Formula; Symmetry; Case; Method; Remark; Result; expt.
NaRbSe; P4/nmm; -; TASK; -; harmonic mean of the directional hole effective masses 1.516 mₑ; -
NiRuW2; Pmm2; -1% uniaxial strain along [001]; PET-OMat-S (machine-learned potential); -; frequency of the lowest Γ-point optical mode (negative values denote imaginary frequencies) 49.02 cm⁻¹; -
In2Au2Lu; I4/mmm; -; MS2; doubtful; N(E) within ~0.2 eV of E_F 0.438 states/eV per atom; -
PtSiP2; P-4m2; -; DFT-LDA; -; θ_D from the mean sound velocity 317.9 K; -
L21 Fe2MnSi; -; -1.5% uniaxial strain along [001]; MS0; -; net spin moment 0.75 μB per atom; unstrained Fe2MnSi (Fm-3m): saturation moment per atom = 0.4625 μB (2 K, spontaneous magnetization)
AlAgPdHf; F-43m; -; LAK; -; "N(E) within ~0.2 eV of E_F 0.357 states/eV per atom; ⟨v_F⟩ 5.319 10⁵ m/s"; -
W5Nb2; R-3m; +1% biaxial strain in the (0001) plane, other dimensions held; r²SCAN; without LO-TO splitting; highest-frequency Γ mode without LO–TO splitting 238 cm⁻¹; -
Co3ScB2; P6/mmm; +3% uniaxial strain along [11-20], other dimensions held; DFT-LDA; -; "N(E) within ~0.2 eV of E_F 0.503 states/eV per atom; elastic strain energy 11.32 meV atom⁻¹; uniaxial stress (tension positive) 12.09 GPa"; -
ZnMnBaF6; P312; -; rMS-RPBEl; -; highest spin magnetic moment among all atomic sites 4.632 μ_B; -
Ir3Ti2Sr; P4/mmm; -; HSE; -; "C33 289.8 GPa; C44 57.27 GPa; polycrystalline Poisson's ratio ν (Hill average) 0.291; longitudinal sound velocity v_l (polycrystalline) 4.544 km/s; polycrystalline transverse sound velocity 2.467 km/s; θ_D from the mean sound velocity 317.8 K"; -
AuNb; Pmma; -; r²SCAN; -; frequency of the lowest Γ-point optical mode (negative values denote imaginary frequencies) 71.06 cm⁻¹; -
Al2CuZr; P4/mmm; -; HSE; -; bulk modulus B 114 GPa; -
Ni2ScSi2; I4/mmm; -; SevenNet-0 (machine-learned potential); -; cell volume per atom 13.9 A^3/atom; -
SrAl2GaSi; I4mm; -; r²SCAN; -; calculated E_g 0.00 eV; -
Zn6TeS4Se; Cm; -; B1WC; -; calculated minimum direct band gap 2.692 eV; -
Au2RhLa; I4/mmm; -; vdW-DF-C09; -; enthalpy of formation -0.55 eV/atom; -
Pb3SeTe2; Immm; -; HSE; -; calculated minimum direct band gap 0.952 eV; -
NbTlO4; Pnc2; -; r2SCAN+D3(BJ)-ATM; -; enthalpy of formation -2.03 eV/atom; -
InMgCl3; Pm-3m; -; r²SCAN; -; cell volume per atom 24.6 A^3/atom; -
Sc3CoIn2; P4/mmm; +1.2% biaxial strain in the (110) plane; DFT-LDA; -; "N(E) within ~0.2 eV of E_F 0.768 states/eV per atom; highest spin magnetic moment among all atomic sites 0.000 μ_B"; -
SnNi4SiO8; F-43m; -; vdW-DF; -; net spin moment 0.57 μB per atom; -
Ta4CuNiAl4; Amm2; -; GGA-PBEsol; -; frequency of the lowest Γ-point optical mode (negative values denote imaginary frequencies) 84.90 cm⁻¹; -
GaInSc2N4; P2/m; -; r²SCAN; -; θ_D from the mean sound velocity 626.6 K; -
NaAuS2; Pmmm; -; GGA-PBEsol; -; enthalpy of formation -0.44 eV/atom; -